DFT results

Crystal & Space group & Case & Functional & Remark & Result & measured \\
\hline
SiO2 & - & (0001) film, about 7 Å thick, with Se for the outermost O & HSE06@PBE & - & computed lowest direct band-gap energy E$_{dir}$ 3.528 eV & - \\
monoclinic Ge7 Si1 & C2/m, monoclinic & - & GGA-PBEsol & - & volume 22.4 A^3/atom & - \\
AuInO2 & R-3m & - & GGA-PBEsol & - & average DOS within approximately ±0.2 eV of the Fermi level 0.173 states/eV per atom; average electron speed at the Fermi level 1.902 10⁵ m/s & - \\
eta2-AlCu (100) surface & C2/m, monoclinic & film thickness 18.9 Å & r²SCAN & - & computed electronic band gap 0.00 eV & bulk AlCu (C2/m): band gap = 0 eV (metallic, no gap) \\
trigonal B2 P1 Sb1 (11-20) surface & P3m1, trigonal & film thickness 3.5 Å & GGA-PBE & - & electron affinity (EA) 4.36 eV & - \\
Al2Ge2O7 & C2/c & - & PBE0@PBE & - & computed electronic band gap 6.26 eV & - \\
orthorhombic Si4 Ti1 W1 & F222, orthorhombic & $\mathrm{V_{W}}^{0}$, periodic cell with 36 atoms & rev-vdW-DF2 & - & average DOS within approximately ±0.4 eV of the Fermi level 0.342 states/eV per atom & - \\
monoclinic Bi1 Na3 O4 & P2/c, monoclinic & $\mathrm{V_{O}}^{0}$ (4-fold site), 32-atom supercell, elemental reference states & LDA & doubtful: it includes the strain energy of another functional's geometry & formation energy E$_f$ 2.57 eV & - \\
rock-salt columbium carbide (110) surface & Fm-3m, cubic & film thickness 14.3 Å & GGA-PBEsol & - & computed electronic band gap 0.00 eV & bulk NbC (NaCl type, Fm-3m): band gap = 0 eV (a metal, no gap) \\
tetragonal Ca1 Hf2 Mg1 P4 & P4/mmm, tetragonal & $\mathrm{Ca_{Hf}}^{0}$, periodic cell with 64 atoms & r2SCAN+D3(BJ) & - & average DOS within approximately ±0.4 eV of the Fermi level 0.251 states/eV per atom & - \\
orthorhombic Pt1 Sn4 & Ccce, orthorhombic & - & GGA-PBEsol & - & volume 23.4 A^3/atom & volume = 23.39 Å³/atom (diffraction) \\
rhombohedral Ga1 In1 Se1 Te1 & R3m, rhombohedral & nanosheet, 1 monolayer & HSE06@PBE & doubtful & IP 5.80 eV & - \\